Simulation summary

With HSE06, we obtain for A15 V3Ir [Pm-3n] (remark: doubtful) a density of states within about 0.2 eV of the Fermi level of 0.213 states/eV per atom.
Calculations on Cd₆S₂Se₃Te [Cm] with evGW@r²SCAN yield a calculated smallest direct gap of 1.390 eV.
Calculations on NiWSb₂ [P6₃/mmc] with mBEEF yield an energy of formation of 0.14 eV/atom.
Calculations on BaSrCo₂O₆ [P4/mmm] (initialized in the P4/m phase) with PBEsol yield a density of states within about 0.2 eV of the Fermi level of 0.697 states/eV per atom, a spin polarisation near the Fermi level of -75.28 %, a largest spin moment on one atom of 1.882 μB and an energy relative to the P4/mmm structure of 0.00 meV/atom.
Calculations on Mg₂ZnGeO₄ [C2/m] with r2SCAN yield an onset of strong absorption (10 per μm) of 3.028 eV, a reflectance at 589 nm of 16.90 %, a refractive index at 589 nm of 2.396, an extinction coefficient at 589 nm of 0.000, a refractive index at 193 nm of 2.081 and an extinction coefficient at 193 nm of 1.301.
Calculations on Ta2Ga3 [P-1] with PET-MAD-S 1.6 (machine-learned potential) yield a bulk modulus of 130 GPa.
With HSE06, we obtain for Rb₂BaCd₂S₄ [C2/m] a calculated band gap of 2.71 eV.
Calculations on Cu2Al5 [I4/mmm] (-1.5% biaxial strain in the (100) plane) with r2SCAN yield a volume of 14.3 Å³/atom.
With r2SCAN, we obtain for hexagonal yttrium disilicide (under +2.25% shear between [11̄00] and [112̄0]) a density of states within about 0.2 eV of the Fermi level of 0.551 states/eV per atom and a mean Fermi velocity of 7.283 10⁵ m/s.
Calculations on NbTaSi₃C₅ [P3m1] with r2SCAN yield a volume of 11.9 Å³/atom.
Calculations on BaMoF₆ [R3̄] with PBEsol yield a volume of 22.8 Å³/atom.
Calculations on B2 nickel monoaluminide with CHGNet 0.3.0 (machine-learned potential) yield a bulk modulus of 159 GPa. Experiment gives it a bulk modulus of 166 GPa.
Calculations on Rh₂B₃ [P6₃/mmc] with LDA yield a density of states within about 0.2 eV of the Fermi level of 0.426 states/eV per atom.
With r2SCAN, we obtain for TiCo₂Sn [P4/mmm] (+1% isotropic strain within the (001) plane) a lowest optical phonon at the zone centre (negative if imaginary) of 131.7 cm⁻¹.
Calculations on CoPtNi2Ag4 [I4mm] with LDA yield a net moment of 0.30 μB/atom.
With HSE06, we obtain for AlFeO₃ [R3̄c] a largest spin moment on one atom of 4.285 μB.
Calculations on PbMn6Te7 [R3m] with PBEsol (remark: doubtful) yield an energy of formation of 0.08 eV/atom.
With r²SCAN+D3(BJ), we obtain for 2H-tantalum(IV) sulfide a density of states within about 0.4 eV of the Fermi level of 0.603 states/eV per atom and an energy relative to the Fmm2 structure of -3.29 meV/atom.
With r2SCAN, we obtain for zinc-blende hafnium mononitride a density of 10.92 g/cm³, a mean distance to the nearest neighbour of 2.119 Å, a lattice constant a of 4.893 Å and a shortest distance from Hf to another atom of 2.119 Å. Measurements on HfN (Fm-3m) find a density of 14 g/cm³.
With HSE06, we obtain for In₂GaAlN₄ [Amm2] (+1% [100] uniaxial strain, lateral dimensions fixed) a calculated band gap of 1.83 eV.
With r2SCAN, we obtain for NpN [P63mc] (remark: doubtful) a lowest optical phonon at the zone centre (negative if imaginary) of 52.84 cm⁻¹.
Calculations on ScNi₂Si₃ [I4/mmm] with PBEsol yield a volume of 13.9 Å³/atom.
With PET-MAD-S 1.6 (machine-learned potential), we obtain for In₄HgS₃ [P2/c] a volume of 23.7 Å³/atom.
Calculations on BaAg2Ge3 [P6/mmm] with v2-sregTM yield a density of states within about 0.2 eV of the Fermi level of 0.441 states/eV per atom.
Calculations on germanium(IV) sulfide (GeS₂) [P4₂/nmc] (P = 2 GPa) with HSE06+D3 yield a calculated smallest direct gap of 2.616 eV and a hole mass (harmonic mean over directions) of 1.101 m_e.
With SevenNet-0 (machine-learned potential), we obtain for diiron boride (Fe₂B) [I4/mcm] (-2.4% isotropic strain within the (001) plane) a volume of 8.8 Å³/atom. When unstrained Fe2B (I4/mcm) is measured, the volume is 9.24 Å³/atom (diffraction).
With SevenNet-0 (machine-learned potential), we obtain for Ba₃In₂P₄ [C2/c] an energy of formation of -0.85 eV/atom.
Calculations on SrHOCl [P6₃mc] (+0.75% isotropic strain within the (112̄0) plane) with HSE06 yield a lattice constant a of 4.178 Å, a lattice constant c of 10.11 Å, a density of 3.065 g/cm³, a mean distance to the nearest neighbour of 1.821 Å, a shortest distance from H to its first shell of neighbours of 0.966 Å and a longest distance from H to its first shell of neighbours of 0.966 Å.
With HSE06, we obtain for Ca₈Ir [Fm3̄m] a calculated band gap of 0.00 eV.
Calculations on Mn₆ZnSn [Pm] with r2SCAN yield an energy of formation of -0.04 eV/atom.
Calculations on AlGa [R-3m] (-1.5% biaxial strain in the (0001) plane, other dimensions held) with AM05 yield a calculated band gap of 0.00 eV.
Calculations on Ag₂CdSnSe₃Te [Ama2] with r2SCAN yield an energy of formation of -0.32 eV/atom.